Simulation summary

PET-OMAD-S (machine-learned potential) gives monoclinic Sr2CaLaTe4 (space group P2/m, #10) a B0 of 38 GPa.
When undoped MgSiN2 (wurtzite-type superstructure, orthorhombic, Pna21) is measured, the band gap is 5.6 eV (powder, X-ray absorption and emission spectroscopy). WC gives nitrogen-site selenium (site 2 of 2) in orthorhombic MgSiN2 (space group Pna21, #33) (6.25% Se doping) a calculated largest gap near EF of 2.507 eV and a calculated E_gap (HOMO-LUMO) of 0.394 eV.
PBEsol predicts that monoclinic CsBC2F8 (010) (space group P21/m, #11) (3.8 Å thick film) has an electron affinity (EA) of 1.30 eV.
PBEsol predicts that monoclinic La3Y5Ge3Se5 (space group Cm, #8) has a ρ of 5.977 g/cm³, an average nearest-neighbor distance of 2.895 Å, a unit-cell edge length a of 14.41 Å, a b of 8.350 Å, a c of 8.329 Å and a β angle of the conventional unit cell of 125.2 °.
PET-OMAD-S (machine-learned potential) predicts that Te substituting for S (next to 2 Mo and 1 Ta) in Ta2NbMoS8 (space group Pmm2) (1 in 16) (remark: doubtful: it includes the strain energy of another functional's geometry) has a substitution energy of 1.02 eV.
N12 gives chromium-site iron in tetragonal CrMnPd6 (space group P4/mmm, #123) (substitution level 1/4) a density of states within about 0.4 eV of the Fermi energy of 1.151 states/eV per atom, a spin polarisation near the Fermi level of 23.10 %, a M_tot per cell of 30.37 μB and a highest spin magnetic moment among all atomic sites of 3.815 μB.
GAM gives tetragonal TiW2CrN2 (110) (space group P4mm, #99) (6.3 Å thick film) (remark: doubtful: it includes the strain energy of another functional's geometry) a surface formation energy of 2.31 J/m^2.
mTASK gives sulfur-site bromine (site 1 of 3) in monoclinic BaSbGaS4 (space group P21/m, #11) (substitution level 1/16) a highest spin magnetic moment among all atomic sites of 0.158 μB.
PBEsol gives silicon-site arsenic (4-fold site) in tetragonal Ca2Ir4ZnSi3 (space group P-4m2, #115) (substitution level 1/9) a density of states within about 0.4 eV of the Fermi energy of 0.368 states/eV per atom.
r2SCAN predicts that tetragonal Ti2WRu (110) (space group P4/mmm, #123) (10.9 Å thick film) has a calculated band gap of 0.00 eV.
HSE06 predicts that monoclinic Ba6IrO2 (010) (space group C2/m, #12) (8.7 Å thick film) (remark: doubtful: it includes the strain energy of another functional's geometry) has a surface formation energy of 0.32 J/m^2.
r²SCAN+D3(BJ) gives tetragonal CaLaBi6 (space group P4/mmm, #123) (remark: doubtful) a density of states within about 0.4 eV of the Fermi energy of 0.568 states/eV per atom.
r2SCAN predicts that silicon-site arsenic (site 2 of 2) in tetragonal Ti4Pt4GeSi3 (space group I-42m, #121) (substitution level 1/6) has a calculated largest gap near EF of 1.072 eV and a calculated E_gap (HOMO-LUMO) of 0.000 eV.
HSEsol gives tetragonal SrCuNiP2 (100) (space group I-4m2, #119) (6.0 Å thick film) a work function φ of 3.64 eV.
LDA predicts that Ca4GeTe3S2 (space group P1) has a mh* (harmonic average over directions) of 0.584 mₑ and a mixing enthalpy with respect to I4 Ca4GeS5 and I4 Ca4GeTe5 of 57.75 meV per atom.
SevenNet-l3i5 (machine-learned potential) gives a neutral Se vacancy (site 2 of 2) in Sc6SiAs2Se3 (space group C2/m) (36-atom cell, from the pure elements) a defect formation enthalpy ΔHf of 3.74 eV.
PBEsol gives orthorhombic Nb3B4 (100) (space group Immm, #71) (6.3 Å thick film) a surface formation energy of 3.59 J/m^2.
PBE0 predicts that magnesium-site copper in trigonal BaMg2FeH8 (space group P-3m1, #164) (substitution level 1/6) (remark: doubtful) has a calculated largest gap near EF of 1.992 eV.
PBEsol gives hafnium-site tungsten (site 3 of 3) in tetragonal Hf6VCN6 (space group I4/mmm, #139) (8.33% W doping) a density of states within about 0.4 eV of the Fermi energy of 0.404 states/eV per atom.
PBEsol gives rhombohedral Cu3Al2 (10-11) (space group R-3m, #166) (4.7 Å thick film) a work function φ of 4.34 eV.
PBEsol predicts that monoclinic YSc2Hf3N6 (010) (space group C2/m, #12) (9.6 Å thick film) has a surface formation energy of 3.21 J/m^2.
HSE06 predicts that hexagonal LaBr3 (0001) (space group P63/m, #176) (15.6 Å thick film) has an electron affinity (EA) of 2.67 eV.
MACE-MPA-0 (machine-learned potential) predicts that rhombohedral Co4NiCu2 (space group R3m, #160) has an atomic volume of 11.2 Å^3/atom.
HSE06 predicts that zinc-site gold (site 1 of 2) in monoclinic ZnAs2 (substitution level 1/16) has a substitution energy of 1.28 eV.